Calculated properties

Calculations on monoclinic lanthanum magnesium titanate (La2MgTiO6) [P21/c, No. 14] with B3LYP yield an electronic permittivity of 4.45. Calculations on dolomite calcium magnesium carbonate with r²SCAN0 yield an electronic permittivity of 2.53. Calculations on monoclinic boron carbide (B4C) [Cm, No. 8] with PBE yield an electronic permittivity of 7.03. With PBE0, we obtain for trigonal selenium [P3221, No. 154] an electronic permittivity of 5.27. As measured, it has an electronic permittivity of 8 (in the basal plane, 298 K, crystalline). Calculations on orthorhombic ZnGd2BaO5 [Pnma, No. 62] with HSE06+D3 yield an electronic permittivity of 4.12. With r²SCAN with independent particles and HSE06's gap, we obtain for KF [Fm-3m] (on the r2SCAN structure) an electronic permittivity of 1.94. Measurements on it find an electronic permittivity of 1.85 (square of refractive index). With r2SCAN, we obtain for Sr5Nb4O15 [P-3c1] (on the r2SCAN+D4 structure) an electronic permittivity of 4.50. With r²SCAN with spin-orbit coupling, we obtain for trigonal bismuth telluroiodide (BiTeI) [P3m1, No. 156] (on the r2SCAN+rVV10 structure) (remark: by independent particles and with the shift to HSE06's gap) an electronic permittivity of 14.8. Measurements on it find an electronic permittivity of 19 (in the basal plane). With PBEsol, we obtain for corundum-type Ta2Mg4O9 an electronic permittivity of 3.86. Calculations on CaV2O6 [C2/m] with revPBE+D3 (remark: it relaxed far from the starting structure) yield an electronic permittivity of 4.99. Calculations on KIO4 [I41/a] with r2SCAN yield an electronic permittivity of 2.63. Calculations on orthorhombic ZnTm2BaO5 [Pnma, No. 62] with r2SCAN yield an electronic permittivity of 4.17. With HSE06+D3, we obtain for kyawthuite (BiSbO4) [C2/c] an electronic permittivity of 4.69. Calculations on anglesite (lead(II) sulfate) with revPBE yield an electronic permittivity of 3.35. With r2SCAN, we obtain for rutile tin dioxide [P42/mnm, No. 136] an electronic permittivity of 4.12. As measured, it has an electronic permittivity of 4 (rutile). With HSE06, we obtain for scheelite-type NaIO4 [I41/a] an electronic permittivity of 2.72. With r2SCAN, we obtain for rhombohedral Bi2Te3 [R-3m] (on the r2SCAN+D4 structure) an electronic permittivity of 23.0. Experimentally, it has an electronic permittivity of 85 (in the basal plane). With PBE, we obtain for tetragonal NbTbBa2O6 [I4/m, No. 87] an electronic permittivity of 4.83. Calculations on KTP-type thallium titanyl phosphate with r²SCAN+D3 (remark: D3 may have made this false) yield an electronic permittivity of 4.24. With r²SCAN+D3, we obtain for w-aluminum nitride an electronic permittivity of 4.19. In experiments on it, the electronic permittivity is 4.6. With HSEsol, we obtain for orthorhombic potassium chromate (K2CrO4) [Pnma, No. 62] an electronic permittivity of 2.64. With PBE0, we obtain for tetragonal zirconium silicate (ZrSiO4) [I41/amd, No. 141] an electronic permittivity of 3.66. Experimentally, ZrSiO4 (I41/amd) has an electronic permittivity of 3.84 (zircon, at optical frequencies, approximate). With revPBE, we obtain for AlSb [F-43m] an electronic permittivity of 11.9. In the lab, it shows an electronic permittivity of 10.2 (cubic). Calculations on rock-salt sodium bromide [Fm-3m, No. 225] with r²SCAN+rVV10 yield an electronic permittivity of 2.75. As measured, NaBr (Fm-3m) has an electronic permittivity of 2.6. Calculations on rock-salt BaO [Fm-3m] with r2SCAN yield an electronic permittivity of 3.88. In the lab, it shows an electronic permittivity of 3.9 (from n squared). With r²SCAN with independent particles and HSE06's gap, we obtain for cubic beryllium telluride (BeTe) [F-43m, No. 216] (on the r2SCAN structure) an electronic permittivity of 6.69. Experiment gives it an electronic permittivity of 7 (zinc blende, 298 K, infrared reflection). With PBE0, we obtain for rock-salt lead(II) sulfide an electronic permittivity of 12.5. When it is measured, the electronic permittivity is 17.2 (NaCl type, 300 K). With PBE+D3, we obtain for baghdadite (ZrCa3Si2O9) an electronic permittivity of 3.32. Calculations on NdScO3 [Pnma] with r²SCANh yield an electronic permittivity of 4.31. Calculations on α-tin monosulfide with BLYP yield an electronic permittivity of 7.04. Experimentally, it has an electronic permittivity of 19 (single crystal, along b, 300 K, oscillator fit to polarised far-infrared reflectivity). With PBEsol, we obtain for rock-salt rubidium iodide [Fm-3m, No. 225] (on the r2SCAN+rVV10 structure) (remark: on the structure from r²SCAN+rVV10) an electronic permittivity of 2.86. In the lab, it shows an electronic permittivity of 2.63 (NaCl type). Calculations on perovskite potassium magnesium fluoride with BLYP yield an electronic permittivity of 2.04. In experiments on KMgF3 (Pm-3m), the electronic permittivity is 1.85 (single crystal, infrared reflectivity at room temperature).